Calculated properties

Formula  Space group  System  Method  Remark  Result  experimental value
SrB2HfO6  R-3c  -  DFT (PBEsol)  without LO-TO splitting  top zone-centre optical mode 1241 1/cm  -
SnB2TiS6  R-3  +1% biaxial strain in the (0001) plane  DFT-LDA  without LO-TO splitting  top zone-centre optical mode 824 1/cm  -
BaMgAg2In intermetallic  I-4m2  -  DFT (PBEsol)  -  volume per atom 25.6 Å3/atom  -
As1 Ga4 N2 Sb1  Pmm2  -  r²SCAN+rVV10  -  volume per atom 18.0 Å3/atom  -
Ca2SnSeS2  C2  -  DFT (PBEsol)  -  isotropic aggregate VP 5.088 km s⁻¹; transverse sound velocity vt of the polycrystalline aggregate 2.894 km s⁻¹; Debye temperature ΘD from the average sound velocity 332.0 K  -
C1 Ge2 Sn3  I-4m2  -  DFT (PBEsol)  -  second-order elastic constant C33 101.2 GPa; second-order elastic constant C44 42.09 GPa; Hill-averaged Poisson ratio 0.287; Vickers hardness (empirical model) 5.061 GPa; isotropic aggregate VP 4.339 km s⁻¹; transverse sound velocity vt of the polycrystalline aggregate 2.372 km s⁻¹  -
black P  Cmce  -0.75% [100] uniaxial strain  rVV10  without LO-TO splitting  top zone-centre optical mode 456 1/cm  unstrained P (orthorhombic A17 black phosphorus, Cmce): highest zone-centre phonon 467 cm⁻¹ (Raman)
FeRuGa6 intermetallic  Pmn2_1  -  HSE06 hybrid DFT  -  calculated VBM–CBM gap 0.80 eV  -
C1 Se2 Ta1 V1  P3m1  -0.75% equibiaxial strain in (11-20)  r²SCAN+D3(BJ)  -  calculated VBM–CBM gap 0.00 eV  -
MgBi2Te4  R-3m  -  HSE06+D3(BJ)  -  second-order elastic constant C13 31.10 GPa; second-order elastic constant C33 60.28 GPa; second-order elastic constant C44 34.27 GPa; Hill-averaged Poisson ratio 0.254  -
Al3In3SbAs5  Cm  -  BEEF-vdW  doubtful: the gap is so narrow that the bands may be inverted  electron effective mass 0.18 m0  -
TiTa4Mo intermetallic  C2/m  +1.5% [100] uniaxial strain  r2SCAN meta-GGA  -  maximum first-shell bond length around molybdenum 2.800 Å; mean transverse strain ε_trans -0.524 %  -
FePt intermetallic  Fddd  -  r2SCAN meta-GGA  -  unit-cell parameter a 5.333 Å; lattice parameter b 5.335 Å; unit cell dimension c 7.857 Å; calculated density 14.91 g cm⁻³; average nearest-neighbor distance ⟨dNN⟩ 2.666 Å; average distance d_avg from Pt to the 12 nearest atoms 2.704 Å  FePt (P4/mmm): density 15.5 g/cm³ (equiatomic permanent-magnet alloy)
Hf2 N2 S1  P-3m1  +1.5% [0001] uniaxial strain  PET-MAD-S 1.6 (machine-learned potential)  -  volume per atom 14.3 Å3/atom  -
lead lutetium oxide PbLu2O4  Cmcm  -  r2SCAN meta-GGA  -  calculated VBM–CBM gap 2.86 eV  -
zinc-blende GaN  -  strained +3.6% in shear between [110] and [001]  DFT-LDA  -  energy relative to the unstrained structure 7.173 meV atom⁻¹; shear stress component 5.780 GPa  -
Ge1 Si3 V2 W2  Pm  fixed W2Ti2Si3Ge cell  HISS  -  near-Fermi-level density of states (DOS, window half-width ≈ 0.2 eV) 0.448 states/eV per atom  -
Ge2 S1 Se2 Sn2 Te1  Pm  -  r²SCAN+rVV10  -  calculated density 5.567 g cm⁻³; average nearest-neighbor distance ⟨dNN⟩ 2.627 Å; unit-cell parameter a 4.581 Å; lattice parameter b 3.990 Å; unit cell dimension c 11.43 Å; β angle of the conventional unit cell 90.53 deg  -
BaCu3  R-3m  -  HSE06 hybrid DFT  doubtful  mean carrier speed at the Fermi energy 6.047 10⁵ m/s  -
Pb3STe2  P-3m1  -  r²SCAN+rVV10  -  E_f -0.56 eV per atom  -
strontium lead tin oxide SrPbSn2O6  R3  -1.6% [0001] uniaxial strain  r2SCAN meta-GGA  -  energy relative to the unstrained structure 0.826 meV atom⁻¹; σ (uniaxial, tension positive) -1.111 GPa  -
Mn2Co3In intermetallic  Cmmm  -  DFT (PBEsol)  -  volume per atom 12.2 Å3/atom  -
Br5 Cs2 Mo1 O1  I4mm  -  PBEsol+DMFT  -  max. long-lived d moment (PM state) 0.938 Bohr magnetons; largest instantaneous d-shell magnetic moment 1.762 Bohr magnetons  -
Zr3As2O3  Cmcm  -  DFT (PBEsol)  -  E_f -2.02 eV per atom  -
lithium hafnium chloride Li2HfCl6  P-31m  fixed Li2HfBr6 cell  HSE06+D3  without LO-TO splitting  top zone-centre optical mode 322 1/cm  -
Al1 B2 N3  Cm  -1% [100] uniaxial strain  r²SCAN+rVV10  -  lowest ω_opt(Γ) (< 0 if imaginary) 157.0 1/cm; direction-averaged lattice contribution to the thermal conductivity at 300 K 196.7 W/m·K; average κL at 300 K (isotopically pure) 206.2 W/m·K  -
manganese titanium fluoride MnTiF6  Fm-3m  +1% [111] uniaxial strain  MS-B86bl  -  volume per atom 16.3 Å3/atom  -
HfNbMo3  R3m  -  HSE06 hybrid DFT  -  near-Fermi-level density of states (DOS, window half-width ≈ 0.2 eV) 0.497 states/eV per atom  -
Ag3CoAl4  P4/mmm  -  DFT (PBEsol)  -  volume per atom 14.8 Å3/atom  -
Zr2Cu3 intermetallic  P4/nmm  -  r2SCAN meta-GGA  -  calculated VBM–CBM gap 0.00 eV  -
tin lead silicide Sn3Pb2Si3  Amm2  -  r2SCAN meta-GGA  -  calculated density 5.837 g cm⁻³; average nearest-neighbor distance ⟨dNN⟩ 2.597 Å; unit-cell parameter a 4.395 Å; lattice parameter b 8.761 Å; unit cell dimension c 12.63 Å; average distance d_avg from Sn to the 4 nearest atoms 2.755 Å  -
C4 Cr2 Si1 Ti1  P3m1  -  HSE06 hybrid DFT  -  near-Fermi-level density of states (DOS, window half-width ≈ 0.2 eV) 0.140 states/eV per atom; VRH shear modulus G 78.66 GPa; E_Hill 210.5 GPa; second-order elastic constant C11 356.7 GPa; second-order elastic constant C12 200.0 GPa; second-order elastic constant C13 137.3 GPa  -